Computed values

According to PBE, Li₂NbS₆Ta (space group R3, rhombohedral) has an effective mass of electrons of 0.54 m_e.
At the rev-vdW-DF2 level, Ga₂GeTe₄ (space group R-3m, rhombohedral) (at 3 GPa) shows a theoretical band gap of 0.00 eV.
According to PBEsol, NaSn2As2 (space group R-3m) (at 2 GPa) has a volume change of -4.707 %.
At the r²SCAN level, Mo₂SeTa₂Te₇ (space group P3m1, trigonal) shows a density of states within about 0.4 eV of the Fermi energy of 0.416 states/eV per atom.
At the LAK level, HfO₅W (space group I4mm, tetragonal) (at 9 GPa) (remark: doubtful) shows a hole effective mass (harmonic mean over directions) of 1.598 m_e.
At the PBEsol level, Cl₂FPY₂ (space group Pmmm, orthorhombic) shows a mass density of 3.391 g/cm^3, an average nearest-neighbor distance of 2.539 Å, a lattice constant a of 4.883 Å, a length of lattice vector b of 5.467 Å, a lattice parameter c of 5.479 Å and an average of the 2 shortest interatomic distances from the F site of 2.442 Å.
According to LDA, a 2D sheet of Br₂Cd has an average in-plane Young's modulus of the sheet of 28.36 N/m.
According to PBE, CuPt-ordered InGaAs2 (space group R3m) (+1.6% biaxial strain in the (0001) plane) has a lowest zone-center optical phonon frequency (negative if imaginary) of 49.85 1/cm.
According to rSCAN, a 2D sheet of AlI₂Pd₄Ru has an electron work function of 5.06 eV.
At the LDA level, R-MnO₂ shows a highest spin magnetic moment among all atomic sites of 2.173 μ_B. In the lab, MnO2 (P42/mnm) shows an ordered moment of 2.34 μB (for Mn).
At the SevenNet-0 (machine-learned potential) level, NbS₈Ti₂V (space group P2/m, monoclinic) shows a bulk modulus B_0 of 43 GPa.
According to MACE-MPA-0 (machine-learned potential), ordered In₀.₅Ga₀.₅Te (space group I222, orthorhombic) (-0.8% biaxial strain in the (001) plane) has an average volume per atom of 31.1 Å^3/atom.
At the LDA level, a sheet of ZrNBr (-1% biaxial strain in its plane) shows an average nearest-neighbor distance of 2.312 Å, a thickness between the outermost atoms of 5.931 Å, a minimum first-shell distance around Br of 2.720 Å and a longest Br bond length in the first coordination shell of 2.720 Å.
According to MACE-MPA-0 (machine-learned potential), Al₂GaSb₃ (space group Imm2, orthorhombic) (+2% uniaxial strain along [010], other dimensions held) has a ΔE vs. the undeformed cell of 3.329 meV/atom and a longitudinal stress in uniaxial tension (+) or compression (−) of 1.746 GPa.
According to PET-OMat-S (machine-learned potential), CdKSb (space group P4/nmm, tetragonal) (+3% biaxial strain in the (001) plane) has a lowest zone-center optical phonon frequency (negative if imaginary) of 44.24 1/cm.
According to CHGNet 0.3.0 (machine-learned potential), GeN₄Sn₂Zn (space group I-4, tetragonal) (-1.6% biaxial strain in the (001) plane) has an average volume per atom of 14.2 Å^3/atom.
At the PBE level, Li2VCrO4 (space group C2/m) (+1.5% uniaxial strain along [001]) shows an average volume per atom of 8.9 Å^3/atom.
At the HSE06@PBE level, perovskite BaS₃Zr (+3% biaxial strain in the (100) plane) shows a theoretical min. direct gap of 1.714 eV. In experiments on unstrained BaS3Zr (Pnma), the band gap is 1.94 eV (powder).
At the PBEsol level, ordered Cd₀.₅Zn₀.₅O (space group P3m1, trigonal) (-1.5% biaxial strain in the (0001) plane) shows an average volume per atom of 13.7 Å^3/atom.
At the rVV10 level, 2H-S₂W (-1.5% biaxial strain in the (0001) plane) shows an effective mass of electrons of 0.51 m_e.
At the LDA level, AgO₃Ta (space group R-3c, rhombohedral) (+1.5% uniaxial strain along [1-100]) shows a theoretical band gap of 1.64 eV.
At the MACE-MPA-0 (machine-learned potential) level, B3 AlSb shows a bulk modulus B_0 of 54 GPa. When it is measured, the bulk modulus is 59 GPa (polycrystal, 298 K).
According to PBEsol, Hg₄Ni (space group Im-3m, cubic) (at 3 GPa) (remark: without LO-TO splitting) has a highest phonon wavenumber at q = 0 (without LO–TO splitting) of 240 1/cm.
According to PBEsol, Cu₃Mn₂Ni₃ (space group P-4m2, tetragonal) has a magnetic moment of 1.14 μB/atom.
According to PBEsol, GeP₂Yb (space group P3m1, trigonal) has a lattice constant a of 4.401 Å, a lattice parameter c of 5.646 Å, a mass density of 5.393 g/cm^3, an average nearest-neighbor distance of 2.486 Å, a minimum first-shell distance around P of 2.315 Å and a longest P bond length in the first coordination shell of 2.878 Å.
At the optB88-vdW level, AlCuF₁₂Pt₂ (space group P-1, triclinic) shows an average volume per atom of 12.2 Å^3/atom.
According to PBE, AlCu (space group P-6m2, hexagonal) has an average volume per atom of 13.8 Å^3/atom. In experiments on AlCu (C2/m), the volume is 14.03 Å³/atom (diffraction).
According to PET-OMat-S (machine-learned potential), NiPdPt₂Si₄ (space group Pm, monoclinic) (-0.5% biaxial strain in the (010) plane) has an average volume per atom of 14.4 Å^3/atom.
According to PET-OMAD-S (machine-learned potential), ordered In₀.₇₅Ga₀.₂₅N (space group Pm, monoclinic) has an average volume per atom of 14.4 Å^3/atom.
According to PET-MAD-S 1.6+D3(BJ) (machine-learned potential), GaIn₃S₂Se₂ (space group P3m1, trigonal) has a lowest zone-center optical phonon frequency (negative if imaginary) of 20.17 1/cm.
At the LDA level, a 2D sheet of BiSc₃Se₂Te₄ (remark: doubtful) shows an EA of 5.26 eV.
According to r²SCAN, Be₃Mg₃S₈Zn₂ (space group C2/m, monoclinic) has an average of the 6 shortest interatomic distances from the Be site of 2.548 Å.